Zr9Au4C6 [R-3m] | r2SCAN meta-GGA | volume 15.9 Å³/atom
CaY7Ge8Te24 [R3] | r2SCAN+rVV10 | volume 33.3 Å³/atom
Hf2Bi2N [I4/mmm] | vdW-DF-cx | volume 24.5 Å³/atom
Ta8MoN15 [C2/m] | r2SCAN meta-GGA | volume 12.7 Å³/atom
ScZr3C2 [P-3m1] | r2SCAN meta-GGA | volume 17.4 Å³/atom
SrNi2Zn3 [P4/nmm] | r2SCAN+rVV10 | volume 18.2 Å³/atom
ordered GaSb0.75As0.25 [Pmn21] | r2SCAN+rVV10 | volume 26.9 Å³/atom
Ca3Al2F12 [Ia-3d] | r2SCAN+rVV10 | volume 12.4 Å³/atom
ZnBe8(SeO5)(SeO4)8 [P1] | HSE06 hybrid DFT | volume 13.9 Å³/atom
RuSb32O47 [P1] | r2SCANh | volume 17.2 Å³/atom
Mn8Ge [Cmcm] | r2SCAN meta-GGA | volume 14.7 Å³/atom
CsPrO2 [P63/mmc] | r2SCAN meta-GGA | volume 20.7 Å³/atom
SrGa2SeS3 [Fddd] | r2SCAN meta-GGA | volume 24.5 Å³/atom
iridarsenite (IrAs2) [P21/c] | r2SCAN meta-GGA | volume 17.6 Å³/atom; vs experiment: volume 17.34 Å³/atom (diffraction)
Sr8NiFe6RhO24 [P4/mmm] | r2SCAN meta-GGA | volume 11.3 Å³/atom
Mg3BN3 [P4/mmm] | r2SCAN meta-GGA | volume 10.6 Å³/atom; vs experiment: Mg3BN3 (P63/mmc): volume 12.46 Å³/atom (diffraction)